Benchmark for C7H7Cl2CuNO (P-1)

Volume
- calculated, r2SCAN+rVV10: 10.87 Å³/atom
- expt.: 11.59 Å³/atom (297 K, diffraction)